## monoclinic Pb$_2$SrO$_2$I$_2$ [C2/m, no. 12]
rVV10 results
mean atomic volume: 29 Å³ per atom

## SnNiSb [F-43m]
MACE-MPA-0 (machine-learned potential) results
mean atomic volume: 22 Å³ per atom

## cubic AlNiMoW [F-43m, no. 216]
BEEF-vdW results
mean atomic volume: 15 Å³ per atom

## orthorhombic ordered SrTe$_{0.25}$Se$_{0.75}$ [Pmmm, no. 47]
GGA-PBEsol results
mean atomic volume: 31 Å³ per atom

## orthorhombic NbCrC$_2$ [Pmm2, no. 25]
LDA results
mean atomic volume: 10 Å³ per atom

## stannite HgCu$_2$GeTe$_4$
HSE results
mean atomic volume: 29 Å³ per atom

## Ba3SiO [Imma], at 3 GPa
GGA-PBEsol results
mean atomic volume: 28 Å³ per atom

## tetragonal PbInNaO$_4$ [I-4, no. 82]
SevenNet-l3i5+D3(BJ) (machine-learned potential) results
mean atomic volume: 19 Å³ per atom

## PtIr2Cu [P4/mmm]
HSEsol results
mean atomic volume: 13 Å³ per atom

## trigonal ordered ZnS$_{0.5}$Te$_{0.5}$ [P3m1, no. 156], +1.2% isotropic strain within the (11-20) plane
PET-OMat-S (machine-learned potential) results
mean atomic volume: 25 Å³ per atom

## Al2NP [Pmc21]
r2SCAN+D3(BJ) results
mean atomic volume: 15 Å³ per atom

## tetragonal Bi$_2$Fe [I4/mcm, no. 140]
PET-OMat-S (machine-learned potential) results
mean atomic volume: 24 Å³ per atom

## monoclinic PtPdBa$_2$H$_8$ [C2/m, no. 12]
GGA-PBEsol results
mean atomic volume: 14 Å³ per atom

## monoclinic Cu$_2$Pt$_2$AsPS$_4$ [Cm, no. 8], external pressure of 12 GPa
LDA results
mean atomic volume: 15 Å³ per atom

## monoclinic MoTa$_4$Ti [C2/m, no. 12], -1.5% uniaxial deformation along [100]
r2SCAN+D3(BJ)-ATM+SOC results
mean atomic volume: 17 Å³ per atom

## triclinic ordered WOI$_{1.5}$Br$_{2.5}$ [P1, no. 1]
r2SCAN+rVV10 results
mean atomic volume: 28 Å³ per atom

## cubic RuCa$_4$ [Pm-3m, no. 221]
r²SCAN results
mean atomic volume: 35 Å³ per atom

## monoclinic SnGe$_2$Pb$_2$ [Cm, no. 8]
HSE results
mean atomic volume: 32 Å³ per atom

## orthorhombic SnCa$_2$O$_4$ [Pbam, no. 55], +3% isotropic strain within the (001) plane
AM05 results
mean atomic volume: 14 Å³ per atom
measured: unstrained SnCa2O4 (Pbam): volume 13.02 Å³/atom (diffraction)

## Hf2ZrTiO8 [Cmm2]
SevenNet-0 (machine-learned potential) results
mean atomic volume: 12 Å³ per atom

## trigonal CoFe$_2$ [P-3m1, no. 164], +3% isotropic strain within the (0001) plane
EAM (force field) results
mean atomic volume: 12 Å³ per atom

## cubic CuYCaSi [F-43m, no. 216]
PET-OMat-S (machine-learned potential) results
mean atomic volume: 22 Å³ per atom

## orthorhombic GeSi$_2$ [Imma, no. 74]
PET-OMAD-S (machine-learned potential) results
mean atomic volume: 21 Å³ per atom

## cubic NbAlSr$_2$O$_6$ [Fm-3m, no. 225]
B1WC results
mean atomic volume: 12 Å³ per atom

## tetragonal GaZn$_2$Ti$_3$ [P4/mmm, no. 123], -0.75% isotropic strain within the (001) plane
r2SCAN+SOC results
mean atomic volume: 15 Å³ per atom

## tetragonal ordered FeSi$_{0.5}$Ge$_{0.5}$ [P4/mmm, no. 123]
GGA-PBEsol results
mean atomic volume: 11 Å³ per atom

## trigonal Mg$_3$PbSeTe$_3$ [P3m1, no. 156]
LDA results
mean atomic volume: 34 Å³ per atom

## hexagonal Hf$_2$SiO [P6$_3$/mmc, no. 194]
SG4 results
mean atomic volume: 14 Å³ per atom

## L12 AlCu$_3$
r²SCAN results
mean atomic volume: 12 Å³ per atom

## BaAl2O4 [Ama2]
PBEsol+D3 results
mean atomic volume: 15 Å³ per atom
measured: BaAl2O4 (P6322): volume 14.82 Å³/atom (diffraction)

## wurtzite BP
PET-OMAD-S (machine-learned potential) results
mean atomic volume: 12 Å³ per atom
measured: BP (F-43m): volume 11.68 Å³/atom (diffraction)

## tetragonal ordered Mg$_{0.5}$Cd$_{0.25}$Zn$_{0.25}$O [I-42m, no. 121]
PET-OMat-S (machine-learned potential) results
mean atomic volume: 13 Å³ per atom